DFT results

Hf2PdSi2 (Immm), under an applied pressure of 1.5 GPa by r2SCAN+D3(BJ) => cell volume per atom 16.1 A^3/atom
Hf3TaCN3 (Pmmm) by DFT-HSE06 => cell volume per atom 11.5 A^3/atom
Zn3In (I4/mmm) by HSEsol+SOC => cell volume per atom 17.1 A^3/atom
Ta2Co (I4/mcm), +2% (110) biaxial strain by DFT-HSE06 => cell volume per atom 15.4 A^3/atom; vs measured: unstrained Ta2Co (I4/mcm): volume 15.49 Å³/atom (diffraction)
SnGeSi4 (I-4m2), -0.75% (001) biaxial strain by PET-OMat-S (machine-learned potential) => cell volume per atom 23.0 A^3/atom
LaBiO4 (I4_1/a) by DFT-PBEsol => cell volume per atom 14.7 A^3/atom
W2CoNi (Pmm2) by DFT-HSE06 => cell volume per atom 12.8 A^3/atom
ZrNiAgAl (P-3m1) by r2SCAN+rVV10 => cell volume per atom 16.4 A^3/atom
tribarium diarsenide (Ba3As2) (P-3m1) by DFT-HSE06 => cell volume per atom 38.1 A^3/atom
MgZr4Zn (P4/mmm) by DFT-PBEsol => cell volume per atom 21.0 A^3/atom
PdCu (R-3m) by vdW-DF-cx => cell volume per atom 13.2 A^3/atom; vs measured: PdCu (Pm-3m): volume 13.34 Å³/atom (diffraction)
Ta2WRu (Fm-3m) by SevenNet-0 (machine-learned potential) => cell volume per atom 16.6 A^3/atom